Simulation summary

| compound | theory | cell volume per atom [A^3/atom] | experiment |
|---|---|---|---|
| A15 columbium | PBEsol | 17.9 | Nb (Im-3m): volume = 18.07 Å³/atom (diffraction) |